Computed values

Task: estimate the rev-vdW-DF2 result for AsFCl2 in Cm (at 4 GPa).
Answer: volume 20 A^3/atom

Task: estimate the OFR2 result for Nb2MoCu in P4/mmm, no. 123.
Answer: volume 16 A^3/atom

Task: estimate the optB88-vdW result for rhombohedral boron nitride (at 1.5 GPa).
Answer: volume 9 A^3/atom
Measurements on BN (F-43m) at ambient pressure find a volume of 5.91 Å³/atom (diffraction).

Q: What does SG4 give for CuZnAlSe3 in Cm, no. 8?
A: The volume is 22 A^3/atom.

Q: What does SevenNet-l3i5+D3(BJ) (machine-learned potential) give for AgSe2O5 in C2/c, no. 15 (-1.5% biaxial strain in the (001) plane)?
A: The volume is 15 A^3/atom.

Task: estimate the r²SCAN+D3(BJ) result for XeF4 (xenon tetrafluoride) in I4/m, no. 87.
Answer: volume 16 A^3/atom

Q: What does MACE-MPA-0+D3(BJ) (machine-learned potential) give for Cu2HgIn2Se5 in Cm, no. 8?
A: The volume is 25 A^3/atom.

Task: estimate the BEEF-vdW result for CSe2 (carbon diselenide) in R-3c, no. 167 (at 1 GPa).
Answer: volume 31 A^3/atom

Task: estimate the PBEsol result for HgZn2Cd2STe4 in P1 (P1 order with 50% unlike pairs).
Answer: volume 30 A^3/atom

Q: What does PBEsol+D3(BJ) give for SrAuZn2Ga in I4mm, no. 107?
A: The volume is 20 A^3/atom.

Q: What does r²SCAN give for RhNiAgIr3 in Amm2, no. 38?
A: The volume is 14 A^3/atom.

Task: estimate the r²SCAN result for RbCl3 in R-3m, no. 166.
Answer: volume 44 A^3/atom